RuIrSi4 (R-3m) | MACE-MPA-0 (machine-learned potential) (remark: without LO-TO splitting) | highest Γ-point phonon frequency 329 1/cm
4H-Ge (P63/mmc) | vdW-DF-cx | G_Hill 39.07 GPa | Hill-averaged Young's modulus 97.40 GPa | stiffness matrix element C11 118.2 GPa | stiffness matrix element C12 38.01 GPa | stiffness matrix element C13 30.70 GPa | stiffness matrix element C33 141.6 GPa [lab value: Ge (Fd-3m): shear modulus = 54.8 GPa, Young's modulus = 132 GPa]
NaTi2CAs (P4mm), -3.6% uniaxial strain along [100] | RPBE | strain energy 7.670 meV per atom | σ (uniaxial, tension positive) -2.866 GPa
Li6TiCr2F18 (P-3m1) | r²SCAN | total magnetic moment per atom 0.15 Bohr magnetons per atom
ordered AlAs0.5Sb0.5 (R3m) | PET-MAD-S 1.6 (machine-learned potential) (remark: without LO-TO splitting) | highest Γ-point phonon frequency 353 1/cm
Y2ScAlO6 (R-3) | MACE-MPA-0 (machine-learned potential) | G_Hill 75.00 GPa | Hill-averaged Young's modulus 191.5 GPa | stiffness matrix element C11 312.9 GPa | stiffness matrix element C12 131.9 GPa | stiffness matrix element C13 49.55 GPa | stiffness matrix element C33 235.5 GPa
Al3Pt2 (R-3m) | SevenNet-l3i5 (machine-learned potential) | ΔE_f -0.41 eV/atom [lab value: Al3Pt2 (P-3m1): formation enthalpy = -475 kJ/mol (quoted from the de Boer and Pretorius compilations)]
BiInSb2Te6 (R3m) | DFT-LDA | atomic volume 31.3 A^3/atom
ordered Ga0.5Al1.5O3 (R32) | MACE-MPA-0+D3(BJ) (machine-learned potential) | ΔE vs. R3 order 8.308 meV per atom
Ba2ZrTiO6 (P4/mmm), -1.2% biaxial strain in the (001) plane | GGA-PBEsol | unit cell dimension a 5.695 angstrom | c lattice constant 4.143 angstrom | density ρ 6.300 g cm⁻³ | mean nearest-neighbour distance 2.165 angstrom | d_min(Zr–first shell) 2.071 angstrom | longest Zr–X distance (X = first-shell neighbor) 2.079 angstrom
H (Cmmm), +2.25% shear strain between [010] and [100] | r2SCAN+D3(BJ) (remark: doubtful) | conduction-band effective mass 0.78 m_0
PbAs2O6 (P-31m) | GGA-PBE | compression modulus 112 GPa